Calculated properties

Within DFT-PBE, ordered Zr0.5Hf0.5O2 (I-4m2) is found to have a calculated smallest direct gap of 4.263 eV.
Within DFT-PBEsol, the (100) face of Ga3As2Sb (I-4m2) (8.2 Å film) is found to have a calculated smallest direct gap of 0.674 eV.
Within DFT-PBE, the (110) face of ZrGeTe4 (Cmc21) (3.8 Å film) is found to have a calculated smallest direct gap of 1.244 eV.
Within DFT (r2SCAN), the (10-10) face of wurtzite Si0.5Ge0.5 (P63mc) (10.1 Å film, hydrogen-capped) is found to have a calculated smallest direct gap of 1.052 eV.
Within PBE0@PBE, the (001) surface of SnZnSi2O6 (C2/c) (5.1 Å film) is found to have a calculated smallest direct gap of 6.005 eV.
Experiment gives In0.5Al0.5N (alloy, wurtzite, P63mc) an optical gap of 2.56 eV (film, sputtered on sapphire, degenerate n-type 10^20-10^21 cm-3, Burstein-Moss shifted). The (11-20) face of ordered In0.5Al0.5N (R3m) (5.0 Å film) was studied in HSE06@PBE, where its calculated smallest direct gap equals 1.562 eV.
A 2D slab of ordered InSe0.5S0.5 (R3m) (2 layers) was studied in DFT (LDA), where its calculated smallest direct gap equals 1.092 eV.
In experiments on HfSe2 (1T, P-3m1), the smallest direct gap is 2.02 eV (reflectivity). Within HSE06@PBE, HfSe2 (P21/c) is found to have a calculated smallest direct gap of 1.823 eV.
In experiments on bulk InSe (rhombohedral, R3m), the smallest direct gap is 1.35 eV. A 2D slab of γ-InSe (1 layer) was studied in r²SCAN+D3(BJ), where its calculated smallest direct gap equals 2.096 eV.
The (100) face of Cd2Pb3Te5 (C2/m) (19.2 Å film) was studied in DFT-PBEsol, where its calculated smallest direct gap equals 0.686 eV.
The (101) face of ordered Na2S0.5Se0.5 (P4/mmm) (3.8 Å film) was studied in DFT (r2SCAN), where its calculated smallest direct gap equals 2.734 eV.
Within DFT-PBE, the (010) face of TlAgTe (Pnma) (9.9 Å film) is found to have a calculated smallest direct gap of 1.232 eV.
A 2D slab of Ga3TlGe4Te4 (Cm) (2 layers) was studied in PBE+D3(BJ) (remark: doubtful: the gap is so narrow that the bands may be crossed or inverted), where its calculated smallest direct gap equals 0.204 eV.
Within DFT (LDA), a 2D slab of BiSbTe3 (P21/m) (2 layers) is found to have a calculated smallest direct gap of 0.456 eV.
The (10-10) surface of ScAlN2 (R-3m) (4.4 Å film) was studied in hybrid DFT (HSE06), where its calculated smallest direct gap equals 1.091 eV.
Experiment gives bulk Si (Fd-3m) a smallest direct gap of 3.4 eV (300 K). Within DFT-PBEsol, the (110) face of Si-I (9.6 Å film, hydrogen-capped) is found to have a calculated smallest direct gap of 0.939 eV.
The (010) face of Ga2GeSiO7 (Cm) (12.4 Å film) was studied in HSE06@PBE, where its calculated smallest direct gap equals 4.667 eV.
When bulk CsI (Pm-3m) is measured, the band gap is 6.2 eV. Within DFT-PBE, the (001) face of rock-salt CsI (11.7 Å film) is found to have a calculated smallest direct gap of 4.141 eV.
The (11-20) face of AlScO3 (R3c) (10.1 Å film) was studied in DFT-PBE, where its calculated smallest direct gap equals 3.857 eV.
Within revTPSS, ordered InP0.5As0.5 (P3m1) is found to have a calculated smallest direct gap of 0.317 eV.
When AlN (P63mc) is measured, the band gap is 6.3 eV (hexagonal). Within HSE06@PBE, wurtzite AlN (P63mc) is found to have a calculated smallest direct gap of 5.600 eV.
ordered In0.25Ga0.75Se (Cm) was studied in MS2, where its calculated smallest direct gap equals 1.127 eV.
The (11-20) face of AlB3N4 (P3m1) (6.8 Å film) was studied in hybrid DFT (HSE06), where its calculated smallest direct gap equals 3.434 eV.
Within HSE06@PBE, MoSeTe (P-3m1) is found to have a calculated smallest direct gap of 1.819 eV.